First-principles data

Q: What does PBEsol give for a neutral Bi monovacancy (V$_\text{Bi}$) in YBiO$_{2}$F$_{2}$ (P-4m2, no. 115) (24-atom cell, chemical potentials of the pure elements)?
A: The formation energy is 4.0 eV.

Q: What does r²SCAN give for Nb on the vanadium site (Nb$_\text{V}$) (13-fold site) in V$_{2}$P (divanadium phosphide) (Pnma, no. 62) (12.5% Nb doping)?
A: The lattice constant a is 6.210 Å, the lattice constant b is 3.301 Å, the lattice constant c is 7.561 Å, the mean distance from the doped site to its 13 nearest neighbours is 2.800 Å and the change in volume per atom is 2.977 %.

Q: What does PBEsol give for a (11-20)-oriented Bi$_{2}$SbTe surface (R-3m, no. 166) (6.9 Å thick film)?
A: The work function is 4.5 eV.

Q: What does r²SCAN give for HfZrMo (I4mm, no. 107)?
A: The density of states within about 0.2 eV of the Fermi level is 1.400 states/eV per atom and the mean Fermi velocity is 3.220 10⁵ m/s.

Task: estimate the OFR2 result for Zr2Ti2C3N (R-3m) (remark: doubtful: it includes the strain energy of another functional's geometry).
Answer: formation energy -1.2 eV per atom

Q: What does BEEF-vdW give for the (101) surface of Ti2MoGa2 (P4/mbm) (12.1 Å film)?
A: The work function is 4.1 eV.

Q: What does PBEsol give for the (110) surface of La5AgZn4 (P4/mmm) (7.9 Å film) (remark: doubtful: the cells may differ in a second way, such as a distortion that only some of them made, so their differences needn't come from the stated change)?
A: The density of states within about 0.2 eV of the Fermi level is 0.996 states/eV per atom.

Task: estimate the DD-RSH-CAM+SOC result for Ca on the Sr site (Ca$_\text{Sr}$) in orthorhombic strontium tin oxide (Pnma, no. 62) (substituted fraction x = 1/8).
Answer: calculated widest gap near the Fermi level 5.026 eV and calculated gap between filled and empty levels 5.026 eV
As measured, undoped SrSnO3 (perovskite, Pnma) has an optical gap of 4.06 eV.

Q: What does AM05 give for Sb substituting for Si in SrNiSi2 (R-3m) (1 in 16) (remark: doubtful: it includes the strain energy of another functional's geometry)?
A: The substitution energy is 0.7 eV.

Q: What does PBEsol give for Se on the S site (Se$_\text{S}$) (next to 3 W) in a sheet of TaW$_{2}$SnS$_{8}$ (substituted fraction x = 1/32)?
A: The density of states within about 0.4 eV of the Fermi level is 0.298 states/eV per atom.

Q: What does r²SCAN give for Hg$_{4}$ZnSe$_{2}$Te$_{3}$ (Imm2, no. 44)?
A: The calculated band gap is 0.0 eV.

Task: estimate the PBEsol result for a (10-10)-oriented NpIrSn surface (P-62m, no. 189) (12.6 Å thick film).
Answer: work function 3.4 eV

Q: What does HSEsol give for a (110) film of NbRuRhAl (about 8 Å thick, with Cu for the outermost Al)?
A: The calculated band gap is 0.0 eV.

Task: estimate the BLYP result for Al on the Si site (Al$_\text{Si}$) in AuAg$_{2}$SiSe$_{4}$ (I-42m, no. 121) (substituted fraction x = 1/4).
Answer: density of states within about 0.4 eV of the Fermi level 0.507 states/eV per atom

Task: estimate the HSE06 result for a (11-20)-oriented LuAgTe$_{2}$ surface (P-3m1, no. 164) (10.6 Å thick film).
Answer: surface energy 0.5 J/m²

Q: What does AM05 give for V$_{2}$Ir$_{3}$Al (P4/mmm, no. 123)?
A: The density of states within about 0.4 eV of the Fermi level is 0.781 states/eV per atom.

Q: What does r²SCAN give for Ge on the vanadium site (Ge$_\text{V}$) in cubic hafnium vanadate (Pa-3, no. 205) (substituted fraction x = 1/8)?
A: The net spin moment of the cell is 1 μB and the largest spin moment on one atom is 0.114 μB.

Q: What does HSE12s give for CoPd$_{3}$ (P4/mmm, no. 123)?
A: The density of states within about 0.4 eV of the Fermi level is 0.295 states/eV per atom, the spin polarisation near the Fermi level is -26.37 % and the largest spin moment on one atom is 2.587 μB.
In experiments on CoPd3 (alloy, Fm-3m), the ordered moment is 2 μB (for Co, neutron diffuse scattering).

Task: estimate the r²SCAN+rVV10 result for a neutral H interstitial in BaSrSe2O6 (R-3) (30-atom cell) (remark: doubtful: differences from other cells or methods may come from unequal k-meshes, smearings or other settings).
Answer: largest spin moment on one atom 0.160 μB

Q: What does DSH give for K4BaU3O12 (Im-3m)?
A: The calculated widest gap near the Fermi level is 5.701 eV and the calculated gap between filled and empty levels is 5.701 eV.

Q: What does r²SCAN give for a neutral Pt-on-Si antisite in Ba2PtSi (R3m) (28-atom cell)?
A: The density of states within about 0.4 eV of the Fermi level is 0.765 states/eV per atom.

Task: estimate the r²SCAN result for Pd substituting for Rh in Mg5RhAg (P4/mmm) (1 in 4).
Answer: lattice constant a 4.568 Å, lattice constant c 6.624 Å, mean distance from the doped site to its 8 nearest neighbours 2.715 Å and change in volume per atom 0.568 %

Q: What does HSE06 give for a (001)-oriented Ti$_{4}$W surface (P2$_{1}$/m, no. 11) (20.7 Å thick film)?
A: The work function is 3.4 eV.

Task: estimate the r²SCAN result for a (010)-oriented Ca$_{2}$Zn$_{3}$Al surface (Cm, no. 8) (6.7 Å thick film).
Answer: density of states within about 0.2 eV of the Fermi level 0.573 states/eV per atom

Task: estimate the HSE06 result for a (100)-oriented Ca$_{4}$FeO$_{5}$ surface (I4/m, no. 87) (3.7 Å thick film).
Answer: calculated band gap 2.7 eV

Q: What does LDA give for a (100)-oriented Ga$_{4}$GeSb$_{2}$Te surface (I-42m, no. 121) (15.1 Å thick film)?
A: The ionization energy is 4.4 eV.

Q: What does r²SCAN give for Ca on the Rb site (Ca$_\text{Rb}$) (10-fold site) in Rb$_{3}$As$_{2}$ (C2/c, no. 15) (substituted fraction x = 1/18)?
A: The density of states within about 0.4 eV of the Fermi level is 0.745 states/eV per atom.

Q: What does HSE06 give for a (100)-oriented Ag$_{4}$Al$_{3}$ surface (Immm, no. 71) (4.6 Å thick film)?
A: The calculated band gap is 0.0 eV.

Task: estimate the r²SCAN result for a (010)-oriented In$_{4}$GaP$_{4}$Sb surface (Imm2, no. 44) (8.4 Å thick film).
Answer: electron affinity 4.0 eV

Task: estimate the LDA result for a (100)-oriented CuAsSe$_{2}$ surface (Pna2$_{1}$, no. 33) (11.4 Å thick film) (remark: doubtful: the cell's symmetry or starting geometry may have kept it from a lower structure).
Answer: electron affinity 4.6 eV

Task: estimate the PBEsol result for ferberite (ferrous tungstate).
Answer: magnetic moment 0.7 μB per atom

Task: estimate the WC result for a (10-10) film of FeB2 (about 10 Å thick).
Answer: density of states within about 0.2 eV of the Fermi level 0.398 states/eV per atom, spin polarisation near the Fermi level 0.57 % and largest spin moment on one atom 1.049 μB